{"compound": "disilver trioxide", "space_group": "Fdd2, No. 43", "system": "+3% uniaxial deformation along [001]", "method": "hybrid DFT (HSE06)", "volume [Å3/atom]": 12.9, "lab value": "unstrained Ag2O3 (Fdd2): volume 12.36 Å³/atom (diffraction)"}
{"compound": "ordered W0.5Mo0.5S2", "space_group": "P-6m2, No. 187", "method": "GFN1-xTB (tight binding)", "remark": "doubtful: it relaxed to a cell whose proportions differ from the given one's by over 8%", "volume [Å3/atom]": 17.3}
{"compound": "LaTlS2", "space_group": "R3m", "method": "RPA@r²SCAN", "E_form [eV per atom]": -1.71}
{"compound": "1T-niobium ditelluride", "space_group": "P-3m1, No. 164", "system": "-1.5% strain along [1-100], no Poisson relaxation", "method": "rev-vdW-DF2", "calculated energy band gap [eV]": 0.00, "lab value": "unstrained NbTe2 (C2/m): band gap 0 eV (a metal, no gap)"}
{"compound": "AgCuIn2Te4", "space_group": "I-42m", "system": "+2% biaxial strain in the (001) plane", "method": "r²SCAN+D3(BJ)", "volume [Å3/atom]": 31.9}
{"compound": "SrPdAl3", "space_group": "I4mm, No. 107", "system": "[001]–[110] shear strain: +3.38%", "method": "PET-OMat-S (machine-learned potential)", "energy difference ΔE with respect to the unstrained lattice [meV atom⁻¹]": 2.744, "τ [GPa]": 1.245}
{"compound": "NbPd4", "space_group": "I4/m", "method": "PET-OMat-S (machine-learned potential)", "volume [Å3/atom]": 15.6}
{"compound": "SrLaAgIn", "space_group": "F-43m", "method": "hybrid DFT (HSE06)", "calculated energy band gap [eV]": 0.00}
{"compound": "ordered Ga0.25Al0.75N", "space_group": "R3m, No. 160", "system": "under 8 GPa pressure", "method": "DFT (r2SCAN)", "lowest optical phonon frequency at Γ (imaginary shown as negative) [cm-1]": 131.7, "average lattice thermal conductivity at room temperature [W/m·K]": 161.9, "in-plane (⊥ c) lattice thermal conductivity at room temperature [W/m·K]": 205.3, "mean phonon thermal conductivity κph at room temperature, excluding phonon-isotope scattering [W/m·K]": 170.4}
{"compound": "K2MgSnS4", "space_group": "I-42m, No. 121", "method": "DFT (r2SCAN)", "low-frequency dielectric constant": 7.7}
{"compound": "tantalum mononitride", "space_group": "Pm-3m, No. 221", "method": "mBEEF", "calculated energy band gap [eV]": 0.00, "lab value": "TaN (ε, hexagonal, P-62m): band gap 0 eV (a metal, no gap)"}
{"compound": "VNi2Si2", "space_group": "I4/mmm", "method": "DFT (PBEsol)", "remark": "without LO-TO splitting", "maximum zone-center phonon frequency (no LO-TO splitting) [cm-1]": 589}
{"compound": "Ti3O", "space_group": "R-3c, No. 167", "system": "at the lattice parameters of Zr3O", "method": "hybrid DFT (HSE06)", "remark": "without LO-TO splitting", "maximum zone-center phonon frequency (no LO-TO splitting) [cm-1]": 294}
{"compound": "Cu2HgBrCl2I", "space_group": "P1, No. 1", "system": "+1.6% isotropic strain within the (001) plane", "method": "DFT (r2SCAN)", "lowest optical phonon frequency at Γ (imaginary shown as negative) [cm-1]": 27.42}
{"compound": "L12 Pt3Ga", "method": "DFT (PBEsol)", "remark": "without LO-TO splitting", "maximum zone-center phonon frequency (no LO-TO splitting) [cm-1]": 198}
{"compound": "MgScPdZn", "space_group": "Imm2, No. 44", "method": "DFT (r2SCAN)", "volume [Å3/atom]": 17.2}
{"compound": "NaLi2Sb", "space_group": "Amm2, No. 38", "method": "hybrid DFT (HSE06)", "volume [Å3/atom]": 30.3}
{"compound": "TiSn3S3Se5", "space_group": "P3m1, No. 156", "system": "+0.8% uniaxial deformation along [1-100]", "method": "PET-MAD-S 1.6+D3(BJ) (machine-learned potential)", "energy difference ΔE with respect to the unstrained lattice [meV atom⁻¹]": 0.480, "uniaxial stress (tension positive) [GPa]": 0.834}
{"compound": "pyrochlore lutetium titanate", "system": "+1% isotropic strain within the (001) plane", "method": "DFT (PBEsol)", "remark": "without LO-TO splitting", "maximum zone-center phonon frequency (no LO-TO splitting) [cm-1]": 779}
{"compound": "strontium pyrotantalate", "space_group": "Cmcm, No. 63", "system": "[100]–[001] shear strain: +3.38%", "method": "DFT (PBEsol)", "energy difference ΔE with respect to the unstrained lattice [meV atom⁻¹]": 4.923, "τ [GPa]": 3.361}
{"compound": "CsAlTe2", "space_group": "C2/c, No. 15", "method": "r²SCAN+rVV10", "me* [m₀]": 0.71}
{"compound": "InSnI3", "space_group": "C2/m", "method": "r²SCAN+SOC", "calculated energy band gap [eV]": 1.54}
{"compound": "Sc2NiZnSi2", "space_group": "Pmm2, No. 25", "method": "BLYP", "remark": "doubtful: it includes the strain energy of another functional's geometry", "E_form [eV per atom]": -0.55}
{"compound": "BaPdO3", "space_group": "P6_3mc, No. 186", "system": "-2.4% uniaxial deformation along [11-20]", "method": "PET-OMat-S (machine-learned potential)", "volume [Å3/atom]": 15.6}